Computed values

With vdW-DF-C09, we obtain for HfZr4CN4 (R3m) a calculated band gap of 0.00 eV.
With PBEsol+U, we obtain for Sr3Mg4Y (#123) a mean atomic volume of 32.7 Å3/atom.
Calculations on ScPt2Zn2 (#123) with optB88-vdW+U yield a mean atomic volume of 17.1 Å3/atom.
Calculations on thiourea (thiocarbamide) (#62) with rVV10 yield a lowest zone-centre optic mode frequency (negative when imaginary) of -34.68 cm⁻¹.
Calculations on PbZnOTe (#186) with hybrid DFT (HSE06) yield a calculated band gap of 1.88 eV.
Calculations on TiNbMoCu (#47) (+1.5% biaxial strain in the (001) plane) with BLYP yield a DOS within ~0.4 eV of E_F of 0.898 states/eV per atom.
Calculations on magnesium dicarbide (#136) (+1.5% biaxial strain in the (110) plane, other dimensions held) with DFT (r2SCAN) yield an effective mass of electrons of 0.44 m0.
Calculations on MgZn5SiO8 (#71) (on the lattice of Zn5CdSiO8) with DFT (r2SCAN) yield a calculated band gap of 1.99 eV.
Calculations on rutile SnO2 (P42/mnm) with MS-B86bl yield a mean atomic volume of 12.4 Å3/atom. As measured, it has a volume of 11.92 Å³/atom (diffraction).
With DFT (PBEsol), we obtain for TiNi3Au2 (Cmmm) a mean atomic volume of 13.2 Å3/atom.
With DFT (r2SCAN), we obtain for In5Au2SnSb (Imm2) a formation energy per atom of -0.13 eV/atom.
With DFT (r2SCAN), we obtain for CdSbSe2I (#12) a formation energy per atom of -0.55 eV/atom.
Calculations on Cs2RhI5 (#123) with SevenNet-0 (machine-learned potential) yield a mean atomic volume of 48.9 Å3/atom.
With MACE-MPA-0 (machine-learned potential), we obtain for Nb2WTa5 (#44) (remark: without LO-TO splitting) an ω_max(Γ) of 202 cm⁻¹.
With DFT (PBEsol), we obtain for TiNb2Ga3 (#65) (remark: without LO-TO splitting) an ω_max(Γ) of 275 cm⁻¹.
With PET-OMat-S+D3(BJ) (machine-learned potential), we obtain for C6H8Cl6Cu2N4 (#2) (-0.8% biaxial strain in the (001) plane) (remark: not the ground state) a mean atomic volume of 12.5 Å3/atom. Experimentally, unstrained C6H8Cl6Cu2N4 (P-1) has a volume of 13.16 Å³/atom (293 K, diffraction).
With SevenNet-l3i5 (machine-learned potential), we obtain for BiVF6 (#148) a lowest zone-centre optic mode frequency (negative when imaginary) of 59.29 cm⁻¹.
Calculations on C2H8ClNOPb (#2) with HSE06+D3(BJ) (remark: doubtful) yield a hole effective mass m_h* harmonically averaged over directions of 6.178 m0.
Calculations on BaAg2GeSe3S (#8) (+1.5% biaxial strain in the (010) plane, other dimensions held) with DFT (r2SCAN) yield a mean NN distance of 2.524 angstrom, a minimum first-shell distance around Ag of 2.618 angstrom and a largest Ag–ligand distance in the first coordination shell of 2.756 angstrom.
Calculations on Hf4C2TeSe (#187) with SevenNet-l3i5 (machine-learned potential) yield a K_0 of 161 GPa.
Calculations on Ga2Al2BAs5 (#1) (P1 order with 53% unlike pairs) with hybrid DFT (HSE06) yield a mean atomic volume of 20.8 Å3/atom.
With DFT-LDA, we obtain for Cs2Cu2CrTe4 (C2/m) (remark: doubtful: it includes the strain energy of another functional's geometry) a formation energy per atom of -0.41 eV/atom.
With hybrid DFT (HSE06), we obtain for Ga2TeSe2 (#1) (-2.4% biaxial strain in the (001) plane) a calculated lowest direct band-gap energy E_dir of 2.026 eV.
With hybrid DFT (HSE06), we obtain for YbLa2O4I (#123) (+3% biaxial strain in the (001) plane) a mean atomic volume of 20.3 Å3/atom.